Computed values

Calculations on Ta<sub>4</sub>WC<sub>5</sub> in No. 87 (ε_[001] = +3%, uniaxial) with PET-OMAD-S (machine-learned potential) yield a strain energy of 15.85 meV per atom and a uniaxial stress (tension positive) of 15.05 GPa.
In the lab, MoTe2 (1T' monoclinic, P21/m) shows a = 6.328, b = 3.477 Å (300 K, monoclinic setting, neutron powder diffraction, on the paper's own axes). In the lab, unstrained MoTe2 (β, monoclinic, P21/m) shows a density of 7.67 g/cm³. Calculations on MoTe<sub>2</sub> in No. 11 (ε_[010] = -1%, uniaxial) with r2SCAN+D3(BJ) yield a lattice constant a of 6.330 Å, a cell parameter along the b axis of 3.459 Å, a cell length c of 14.14 Å, a density of 7.548 g/cm^3, a nearest-neighbor distance averaged over all atoms of 2.730 Å and a smallest first-neighbour distance of tellurium of 2.691 Å.
Calculations on La<sub>2</sub>TiRuO<sub>6</sub> in No. 123 with PBEsol yield a density of states N(E) averaged over approximately E<sub>F</sub> ± 0.2 eV of 0.261 states/eV per atom.
Measurements on unstrained MgGd2Ge2 (P4/mbm) find a volume of 22.77 Å³/atom (diffraction). With MACE-MPA-0 (machine-learned potential), we obtain for MgGd<sub>2</sub>Ge<sub>2</sub> in No. 127 (ε_[001] = +0.75%, uniaxial) an atomic volume of 23.3 Å3/atom.
Calculations on Pb2TiRuO6 in I4/m with r2SCAN yield a ΔE<sub>f</sub> of -1.84 eV atom⁻¹.
Calculations on CaSrHf<sub>2</sub>O<sub>6</sub> in No. 25 with PBE yield a m<sub>e</sub>* of 0.65 m0.
With HSE06, we obtain for Pb<sub>2</sub>ZrTiO<sub>6</sub> in No. 160 (remark: doubtful: the step to a band edge, which was taken from another method's bands, may not hold here) a calculated lowest direct bandgap of 4.268 eV.
Calculations on Y<sub>6</sub>AlC<sub>2</sub>Pb in No. 123 (-3% (001) biaxial strain, out-of-plane dimension fixed) with PET-OMat-S (machine-learned potential) yield a strain energy of 29.37 meV per atom and a mean in-plane normal stress in the tension-positive convention of -7.190 GPa.
Calculations on MgTc<sub>4</sub>O<sub>8</sub> in No. 166 with PBEsol yield a ΔE<sub>f</sub> of -1.53 eV atom⁻¹.
Calculations on NdFeNi<sub>4</sub> in No. 187 (ε_[0001] = -1.2%, uniaxial) with PBEsol yield a lattice constant a of 4.913 Å, a cell length c of 3.849 Å, a density of 8.973 g/cm^3, a nearest-neighbor distance averaged over all atoms of 2.465 Å, a smallest first-neighbour distance of iron of 2.392 Å and a longest Fe bond length in the first coordination shell of 2.392 Å.
Calculations on BiSb<sub>3</sub>Se<sub>3</sub>Te<sub>3</sub> in No. 160 (ε_[100] = -0.8%, uniaxial) with PET-MAD-S 1.6+D3(BJ) (machine-learned potential) yield an atomic volume of 30.3 Å3/atom.
With HSE06, we obtain for HfW<sub>3</sub>O<sub>8</sub> in No. 10 a calculated energy band gap of 0.00 eV.
Calculations on Mg2AuAg in Fm-3m (+1.5% biaxial strain in the (111) plane) with revPBE yield an atomic volume of 19.1 Å3/atom.
Calculations on Pb2ZrTiS6 in Amm2 with PBEsol yield an atomic volume of 23.8 Å3/atom.
With SevenNet-0 (machine-learned potential), we obtain for LuHgSn in No. 216 a bulk modulus K of 65 GPa.
With RPBE, we obtain for Si<sub>3</sub>P<sub>4</sub> in No. 176 (under 1 GPa) an atomic volume of 21.8 Å3/atom.